First-principles data

rock-salt niobium monocarbide (Fm-3m, cubic) by GGA-PBE → electronic density of states near the Fermi level (within about 0.2 eV) 0.371 states/eV per atom, Fermi velocity averaged over the Fermi surface 8.034 10⁵ m/s, isotropic shear modulus μ (Hill approximation) 207.7 GPa, E_VRH 507.6 GPa, elastic stiffness constant C11 674.5 GPa, elastic stiffness constant C12 119.3 GPa [experiment: shear modulus = 167 GPa (average shear modulus), Young's modulus = 580 GPa, C11 = 620 GPa (rock salt, single crystal), C12 = 200 GPa (rock salt, single crystal)]
In3P2As (P3m1), -1% biaxial strain in the (0001) plane by DFT-LDA → perpendicular strain ε_⊥ along the (0001) normal 0.574 %
AgAu2 (Immm, orthorhombic), biaxially strained by -1.5% in the (001) plane by DFT-LDA → electronic density of states near the Fermi level (within about 0.2 eV) 0.253 states/eV per atom, Fermi velocity averaged over the Fermi surface 12.68 10⁵ m/s, strain energy 5.085 meV per atom, mean in-plane stress (negative in compression) -3.275 GPa
HfTiTa2Nb2C6 (P3m1, trigonal), +1.2% [0001] uniaxial strain by r2SCAN+SOC → calculated band-gap energy 0.00 eV
TiNbCN (R3m), +2.25% shear strain between [1-100] and [0001] by LAK → electronic density of states near the Fermi level (within about 0.2 eV) 0.337 states/eV per atom
CoPt3Ni2 (P2/m) by WC → magnetic moment per atom 0.71 μ_B/atom
AsGa2AlP4 (P-4m2) by GGA-PBEsol → N(E_F) 0.173 states/eV per atom
Mn2PBr (P-6m2, hexagonal) by rev-vdW-DF2 → magnetic moment per atom 1.38 μ_B/atom
TiFe2Sn3Bi (Pnma, orthorhombic) by GGA-PBE → a-axis lattice constant 20.21 Å, lattice parameter b 3.984 Å, c-axis lattice parameter 7.624 Å
Sc5Ga2N7 (C2/m, monoclinic) by SevenNet-l3i5 (machine-learned potential) → volume 11.1 A^3/atom
Li8SrCdB4O12 (P2/m, monoclinic) by PBE+D3(BJ) (remark: doubtful: it includes the strain energy of another functional's geometry) → ΔE_f -2.35 eV atom⁻¹
tin(IV) selenide (SnSe2), freestanding sheet, +2.4% in-plane biaxial strain by GGA-PBE → lowest zone-center optical phonon frequency (negative if imaginary) 102.6 cm⁻¹
Ge4S2SeTe (C2/m, monoclinic) by MACE-MPA-0 (machine-learned potential) (remark: without LO-TO splitting) → top zone-centre optical mode 184 cm⁻¹
MgCdTe2 (P3m1, trigonal), biaxially strained by +1.5% in the (0001) plane by GGA-PBEsol (remark: doubtful) → direction-averaged optical dielectric constant 6.984
Ba3TaTi2O9 (P4/mmm, tetragonal), +3% [110] uniaxial strain by GGA-PBE (remark: doubtful) → electronic density of states near the Fermi level (within about 0.4 eV) 0.201 states/eV per atom, strain energy 8.996 meV per atom
PbBi2SnO6 (R3, rhombohedral), biaxially strained by +2% in the (10-10) plane by MACE-MPA-0 (machine-learned potential) → volume 16.8 A^3/atom
Ga2AlN3 (Immm, orthorhombic) by r2SCAN meta-GGA → volume 9.0 A^3/atom
spinel CoNi2O4 (Fd-3m, cubic) by r2SCAN meta-GGA → electronic density of states near the Fermi level (within about 0.4 eV) 0.582 states/eV per atom, spin polarisation of the electronic states near the Fermi level 78.41 %, maximum atom-resolved spin moment 2.193 μ_B
TiZn (R-3m) by GGA-PBEsol → electronic density of states near the Fermi level (within about 0.4 eV) 0.924 states/eV per atom
Hf2ZrTiN4 (Pmm2) by GGA-PBE → maximum first-shell N–neighbour separation r_max 2.311 Å
CaMnFeP2 (I-4m2, tetragonal) by GGA-PBEsol → a-axis lattice constant 3.823 Å, c-axis lattice parameter 9.655 Å, volumetric mass density 5.009 g/cm³, mean nearest-neighbor separation 2.356 Å, minimum first-shell distance around P 2.190 Å, maximum first-shell P–neighbour separation r_max 2.190 Å
zinc-blende boron phosphide by B3LYP → calculated smallest direct gap 4.945 eV [experiment: BP (F-43m): smallest direct gap = 4.25 eV (film, photo- and electroreflectance)]
ScBiO2Te (I4mm, tetragonal), biaxially strained by -3% in the (110) plane by GGA-PBE → calculated smallest direct gap 1.655 eV
Ni6GeSi (P4/mmm, tetragonal) by r2SCAN meta-GGA (remark: doubtful) → electronic density of states near the Fermi level (within about 0.2 eV) 0.468 states/eV per atom